First-principles data

monoclinic ordered Ta₀.₆Nb₀.₄C (C2/m, No. 12) / rev-vdW-DF2 / density of states within about 0.2 eV of the Fermi level 0.350 states/eV per atom
ScBiFe2O6 (R3), spins ferromagnetic / LDA / density of states within about 0.2 eV of the Fermi level 0.511 states/eV per atom / largest spin moment on one atom 3.404 μB
monoclinic TaVMoSi₆ (P2, No. 3), at 6 GPa / PBEsol+SOC / density of states within about 0.2 eV of the Fermi level 0.402 states/eV per atom
MoSiC2 (R3m) / PBEsol / density of states within about 0.2 eV of the Fermi level 0.394 states/eV per atom / mean Fermi velocity 3.127 10⁵ m/s
NbAg (P4/nmm), +1% biaxial strain in the (001) plane, other dimensions held / MS2 / density of states within about 0.2 eV of the Fermi level 0.758 states/eV per atom / mean Fermi velocity 4.102 10⁵ m/s
trigonal NbMoN (P3m1, No. 156) / PBEsol / density of states within about 0.2 eV of the Fermi level 0.598 states/eV per atom / mean Fermi velocity 5.497 10⁵ m/s / shear modulus (Hill average) 105.0 GPa / Young's modulus (Hill average) 277.6 GPa / elastic constant C11 396.5 GPa / elastic constant C12 130.2 GPa
orthorhombic Fe₅Co₂ (Fmmm, No. 69), -1.2% biaxial strain in the (001) plane / PBE / density of states within about 0.2 eV of the Fermi level 0.843 states/eV per atom / spin polarisation near the Fermi level -9.64 % / largest spin moment on one atom 2.625 μB / energy relative to the unstrained cell 3.745 meV/atom / mean in-plane stress, positive in tension -4.393 GPa
cubic ordered Hf₀.₂₅Ti₀.₇₅N (Pm3̄m, No. 221), on the lattice of Ti3CrN4 / r²SCAN / density of states within about 0.2 eV of the Fermi level 0.372 states/eV per atom
Pb2TiTaO6 (Pmm2), at 1.5 GPa / PBEsol / density of states within about 0.2 eV of the Fermi level 0.305 states/eV per atom / spin polarisation near the Fermi level 23.68 % / largest spin moment on one atom 0.476 μB
hexagonal InSe (P6₃/mmc, No. 194) / LDA / density of states within about 0.2 eV of the Fermi level 0.323 states/eV per atom / mean Fermi velocity 7.866 10⁵ m/s
rock-salt TiN (Fm3̄m, No. 225) / PBE+rVV10L / density of states within about 0.2 eV of the Fermi level 0.423 states/eV per atom / mean Fermi velocity 7.036 10⁵ m/s / shear modulus (Hill average) 190.3 GPa / Young's modulus (Hill average) 467.4 GPa / elastic constant C11 603.4 GPa / elastic constant C12 128.7 GPa [expt.: shear modulus 192 GPa (cubic), Young's modulus 440 GPa, C11 625 GPa (cubic), C12 171 GPa (cubic)]
α-Ta₂C (P3̄m1, No. 164), +2% biaxial strain in the (0001) plane, other dimensions held / PW91 / density of states within about 0.2 eV of the Fermi level 0.257 states/eV per atom / mean Fermi velocity 3.952 10⁵ m/s / energy relative to the unstrained cell 20.81 meV/atom / mean in-plane stress, positive in tension 11.31 GPa
rhombohedral Zr₂Nb₃N₅ (R3̄m, No. 166) / LDA (remark: doubtful) / density of states within about 0.2 eV of the Fermi level 0.460 states/eV per atom
Ag5CuSn2 (Pm), +2.4% biaxial strain in the (001) plane / r2SCAN+SOC / density of states within about 0.2 eV of the Fermi level 0.275 states/eV per atom
hexagonal HfN (P6̄m2, No. 187) / PBEsol / density of states within about 0.2 eV of the Fermi level 0.779 states/eV per atom / mean Fermi velocity 3.400 10⁵ m/s
WTiSi2 (Pmc21) / rSCAN / density of states within about 0.2 eV of the Fermi level 0.662 states/eV per atom
Hf2TaNiSi4 (Pm) / PBE / density of states within about 0.2 eV of the Fermi level 0.445 states/eV per atom
cubic VN (F4̄3m, No. 216) / PW91 / density of states within about 0.2 eV of the Fermi level 1.066 states/eV per atom / mean Fermi velocity 2.351 10⁵ m/s
rock-salt ScN, -2.4% uniaxial strain along [110] / PBE / density of states within about 0.2 eV of the Fermi level 0.025 states/eV per atom / energy relative to the unstrained cell 8.341 meV/atom / uniaxial stress, positive in tension -9.587 GPa
trigonal NbMoCN (P3m1, No. 156), +0.5% uniaxial strain along [0001] / LAK / density of states within about 0.2 eV of the Fermi level 0.280 states/eV per atom / mean Fermi velocity 3.730 10⁵ m/s
rhombohedral CoPd (R3̄m, No. 166), -1.5% uniaxial strain along [0001] / RPBE / density of states within about 0.2 eV of the Fermi level 1.081 states/eV per atom / mean Fermi velocity 3.539 10⁵ m/s / spin polarisation near the Fermi level -75.61 % / largest spin moment on one atom 1.898 μB [expt.: unstrained CoPd (alloy, Fm-3m): ordered moment 2 μB (for Co, neutron diffuse scattering)]
orthorhombic Pd₂AuAg (Pmm2, No. 25) / PBE / density of states within about 0.2 eV of the Fermi level 0.542 states/eV per atom / mean Fermi velocity 5.221 10⁵ m/s
trigonal HfTaNb₂N₄ (P3m1, No. 156), on the lattice of TiTaNb2N4 / PBEsol / density of states within about 0.2 eV of the Fermi level 0.242 states/eV per atom
tetragonal ZrAgSi₂ (P4/nmm, No. 129), +5.4% shear strain between [110] and [001] / PBEsol / density of states within about 0.2 eV of the Fermi level 0.405 states/eV per atom / energy relative to the unstrained cell 12.85 meV/atom / shear stress 4.554 GPa
monoclinic Au₂CuInSn₄ (P2/m, No. 10), +2.25% uniaxial strain along [100], other dimensions held / optB86b-vdW / density of states within about 0.2 eV of the Fermi level 0.440 states/eV per atom
tetragonal BaRhAgAs₂ (I4̄m2, No. 119), +1.5% biaxial strain in the (001) plane / PBE / density of states within about 0.2 eV of the Fermi level 0.661 states/eV per atom / energy relative to the unstrained cell 0.682 meV/atom / mean in-plane stress, positive in tension 0.732 GPa
orthorhombic Ag₄In₂SnSb (Pmm2, No. 25), at 1.5 GPa / PBE / density of states within about 0.2 eV of the Fermi level 0.385 states/eV per atom
LiAlNb2O6 (Pmm2) / PBEsol / density of states within about 0.2 eV of the Fermi level 0.403 states/eV per atom
orthorhombic ZrVSiGe (Pmm2, No. 25), at 10 GPa / WC / density of states within about 0.2 eV of the Fermi level 0.516 states/eV per atom
rhombohedral TiNbCN (R3m, No. 160) / LDA / density of states within about 0.2 eV of the Fermi level 0.350 states/eV per atom / mean Fermi velocity 6.176 10⁵ m/s
NaCl-type YAs / rSCAN / density of states within about 0.2 eV of the Fermi level 0.082 states/eV per atom
body-centered cubic Au / PBE+SOC / density of states within about 0.2 eV of the Fermi level 0.301 states/eV per atom / mean Fermi velocity 13.24 10⁵ m/s